How well do first-principles methods describe TaNi2Te2 (Pnma)?

Volume. Calculations give 20.72 Å³/atom with PBE, 19.77 Å³/atom with r²SCAN+rVV10, 20.25 Å³/atom with optB88-vdW, 20.78 Å³/atom with r2SCAN, 20.54 Å³/atom with rVV10 and 19.55 Å³/atom with r²SCAN+D3(BJ). Measurements give 19.68 Å³/atom (diffraction).